Mg3BeS4 [I-42m, no. 121]; r²SCAN; calculated Eg^dir: 3.99 eV
KInW2O8 [P-3m1]; HSE06; calculated Eg^dir: 6.33 eV
BaS2 [C2/c, no. 15]; HSE06; calculated Eg^dir: 2.75 eV; calculated band gap with SOC: 2.72 eV; vs observed: BaS2 (C2/c): band gap 2.72 eV (nanostructure, diffuse reflectance)
chalcopyrite MgGeSb2; HSE06; calculated Eg^dir: 1.00 eV
SrAl2GeO6 [C2/m]; HSE06; calculated Eg^dir: 6.25 eV
Os2GeP2S [Pm, no. 6]; HSE06; calculated Eg^dir: 1.73 eV; crystal density: 10.01 g/cm^3; ΔE vs. competing phases: 46 meV per atom
γ-GeTe [Pnma]; HSE06; calculated Eg^dir: 0.60 eV; calculated band gap with SOC: 0.51 eV; vs observed: GeTe (distorted rock salt, R3m): band gap 0.6 eV
MgCd4O5 [C2/m, no. 12]; HSE06; calculated Eg^dir: 1.80 eV; crystal density: 7.47 g/cm^3; ΔE vs. competing phases: 44 meV per atom
Lu2W3O12 [Pbcn, no. 60]; HSE06; calculated Eg^dir: 6.29 eV
PtSiP4 [P21/c, no. 14]; HSE06; calculated Eg^dir: 1.05 eV; calculated band gap with SOC: 0.43 eV
CsInSb4 [Pnma]; HSE06; calculated Eg^dir: 0.78 eV
GeSiS4 [I-4, no. 82]; HSE06; calculated Eg^dir: 3.79 eV; calculated band gap with SOC: 3.47 eV
PtHfO4 [Cmmm, no. 65]; HSE06; calculated Eg^dir: 2.22 eV
GaO [Imm2, no. 44]; HSE06; calculated Eg^dir: 2.84 eV
chalcopyrite BeSnAs2; HSE06; calculated Eg^dir: 1.53 eV; calculated band gap with SOC: 1.21 eV; crystal density: 5.22 g/cm^3; ΔE vs. competing phases: -63 meV per atom
kesterite Cu2BeSnSe4; HSE06; calculated Eg^dir: 1.20 eV; calculated band gap with SOC: 1.11 eV